Simulation summary

r2SCAN gives B4C4CuLi3 (P2/m, monoclinic) (+3% uniaxial strain along [001]) a calculated electronic band gap of 0.4 eV.
HSE06 gives a sheet of Al2TeSe (on the lattice of Ga2TeSe) a calculated electronic band gap of 2.5 eV.
LDA predicts that O6PbSr2Zr (I4/m, tetragonal) has a calculated electronic band gap of 2.4 eV.
optB88-vdW predicts that NbSi4C5 (P3m1) has a calculated electronic band gap of 0.0 eV.
rVV10 predicts that O6SnSr2Zr (I4/m, tetragonal) (+1.5% biaxial strain in the (001) plane) has a calculated electronic band gap of 4.0 eV.
PBE predicts that a sheet of SnSe2 (on the lattice of PtSe2) has a calculated electronic band gap of 0.6 eV.
revTPSS gives MoS3SeW (P3m1, trigonal) (-2.25% biaxial strain in the (0001) plane) a calculated electronic band gap of 0.8 eV.
GW (G0W0 from PBEsol) gives lanthanum tantalate (LaTaO4) (I-4m2, tetragonal) a calculated electronic band gap of 3.8 eV.
PBEsol gives SrHfC3N6 (R3) (+1.5% shear strain between [0001] and [1-100]) a calculated electronic band gap of 3.6 eV.
PBE predicts that CaSb2Zn2 (P-3m1, trigonal) (+3% biaxial strain in the (0001) plane) has a calculated electronic band gap of 0.0 eV. When unstrained CaSb2Zn2 (P-3m1) is measured, the band gap is 0.26 eV (polycrystal, thermal gap from the Seebeck maximum).
PBE0@PBE predicts that MgO4SnZn2 (P-42m, tetragonal) (at 12 GPa) has a calculated electronic band gap of 2.0 eV.
HSE06@PBE predicts that AsGa4P3 (P-4m2, tetragonal) (-2.4% biaxial strain in the (001) plane) has a calculated electronic band gap of 1.7 eV. Experiment gives GaP0.75As0.25 (alloy, F-43m) a band gap of 2.12 eV (300 K, indirect, single-crystal epitaxial film, optical measurement).
HSE06@PBE predicts that GeS4Sn (P2/m, monoclinic) has a calculated electronic band gap of 1.6 eV.
PBEsol predicts that α-quartz silica (P3221, trigonal) (+0.75% uniaxial strain along [0001]) has a calculated electronic band gap of 5.7 eV. Measurements on unstrained SiO2 (hexagonal, P3121) find a band gap of 8.9 eV (direct).
PBEsol predicts that GdLaAg4Sn4 (P4mm) (+2% biaxial strain in the (110) plane) has a calculated electronic band gap of 0.0 eV.
PBE gives spinel CdIn2O4 (Fd-3m) a calculated electronic band gap of 0.9 eV.
vdW-DF2 gives Ba2O9SrTi3 (P-3m1, trigonal) (-3% uniaxial strain along [11-20], other dimensions held) a calculated electronic band gap of 1.7 eV.
PBEsol gives CO2 (C2) a calculated electronic band gap of 7.5 eV.
HSE06@PBE predicts that GeO6Si2 (C2, monoclinic) (+1% biaxial strain in the (001) plane) has a calculated electronic band gap of 6.5 eV.
PBE0@PBE predicts that CaC2-type barium peroxide (+0.8% biaxial strain in the (100) plane) has a calculated electronic band gap of 4.7 eV.
PBE predicts that Al2As2GaP (Imm2, orthorhombic) (on the lattice of InAl2PAs2) has a calculated electronic band gap of 1.0 eV.
PBEsol gives CoNiRu2Si8 (P4mm, tetragonal) (at 12 GPa) a calculated electronic band gap of 0.0 eV.
PBEsol gives Fe4N (Pm-3m) (+1% uniaxial strain along [001]) a calculated electronic band gap of 0.0 eV.
PBE0 predicts that CdMgO6Sn2 (Cm, monoclinic) (-3% uniaxial strain along [100]) has a calculated electronic band gap of 3.5 eV.
r2SCAN+SOC gives wurtzite InN (P63mc) (-2.25% biaxial strain in the (10-10) plane) (remark: doubtful: so small a gap may close between the k-points) a calculated electronic band gap of 0.0 eV. In the lab, unstrained InN (wurtzite, P63mc) shows a band gap of 0.7 eV (298 K, approximate).
AM05 gives SiSn (Pm-3m) (at 2 GPa) a calculated electronic band gap of 0.0 eV.
HSE06 gives Ag2Ga2SSe3 (P3m1, trigonal) (on the lattice of In2Ga2SSe3) a calculated electronic band gap of 0.0 eV.
HSEsol predicts that Al4AsP3 (R3m, rhombohedral) (+1.5% shear strain between [0001] and [11-20]) has a calculated electronic band gap of 1.9 eV.
revTPSS gives Ruddlesden-Popper strontium orthotitanate (I4/mmm, tetragonal) (-1% uniaxial strain along [100]) a calculated electronic band gap of 2.1 eV. Experiment gives unstrained Sr2TiO4 (Ruddlesden-Popper n=1 layered perovskite, tetragonal, I4/mmm) a band gap of 3.33 eV (powder, UV-Vis diffuse reflectance).
PBE+D3 gives thortveitite-type indium germanate (+1.2% uniaxial strain along [001]) a calculated electronic band gap of 2.0 eV. As measured, unstrained In2Ge2O7 (C2/m) has a band gap of 4.43 eV.
HSE06@PBE gives AlGaIn4N6 (Cm, monoclinic) a calculated electronic band gap of 1.2 eV.
PBEsol predicts that C2Ge3Pb5 (I-4m2, tetragonal) has a calculated electronic band gap of 0.0 eV.